Calculated properties

When SrPtTeO₆ (P312, #149) (-1.5% biaxial strain in the (0001) plane) is calculated with PBEsol, the static k value is 9.1. When LiRuF6 (R-3) is calculated with PBEsol, the lowest Γ-point phonon frequency excluding acoustic modes (imaginary reported as negative) is 66.88 1/cm. We ran HISS on orthorhombic perovskite BaTiO₃ (+1.5% shear strain between [001] and [010]) and found that its calculated Eg is 4.38 eV. In experiments on unstrained BaTiO3 (P4mm), the band gap is 3.2 eV. We ran rVV10 on PdTeSe (P21/c) (+1.6% uniaxial strain along [010]) and found that its density of states within about 0.4 eV of the Fermi energy is 0.599 states/eV per atom, its E_strain is 0.927 meV per atom and its applied uniaxial stress (σ > 0 for tension) is 0.680 GPa. When BeCdGe2As4 (I-4) (+2% uniaxial strain along [001]) is calculated with PBEsol, the E_strain is 2.007 meV per atom and the applied uniaxial stress (σ > 0 for tension) is 1.478 GPa. We ran r2SCAN on TiGa₂Al₃ intermetallic (P4̄m2, #115) and found that its mean atomic volume is 16.6 Å³ per atom. We ran PET-OMat-S (machine-learned potential) on ordered La₃PSe₁.₅S₀.₅ (C2, #5) (remark: without LO-TO splitting) and found that its highest optical phonon frequency at Γ is 258 1/cm. When ordered SrRu₂GeAs₀.₅P₀.₅ (Amm2, #38) is calculated with MGGAC (remark: doubtful), the density of states within about 0.2 eV of the Fermi energy is 0.433 states/eV per atom. We ran r2SCAN on Hf4AgCu (P4/mmm) and found that its e-ph resistivity at 300 K (I ∥ ab) is 34.75 uOhm cm, its phonon-limited electrical resistivity ρc at 300 K is 59.63 uOhm cm, its electron-phonon coupling parameter is 0.386 and its electron mean free path λ (300 K) is 6.653 nm. When ordered In₀.₅Al₀.₅P₀.₇₅Sb₀.₂₅ (R3m, #160) (+2% biaxial strain in the (11-20) plane, other dimensions held) is calculated with HSE06, the lowest Γ-point phonon frequency excluding acoustic modes (imaginary reported as negative) is 48.13 1/cm. When NiAu intermetallic (R3̄m, #166) is calculated with r2SCAN+rVV10, the magnetization M is 0.39 μB per atom. When MgZr₃Zn₂NiAl₂ (Amm2, #38) is calculated with AM05, the formation energy is -0.43 eV/atom.